* rocksalt SrTe(110), 7.0-Å-thick slab: PW91 calculated band gap Eg 1.0 eV [lab value: bulk SrTe (Fm-3m): smallest direct gap = 3.6 eV (optical spectroscopy)]
* Pt4Te5S3, 2D form: DFT-PBE (remark: doubtful) electron affinity (EA) 4.1 eV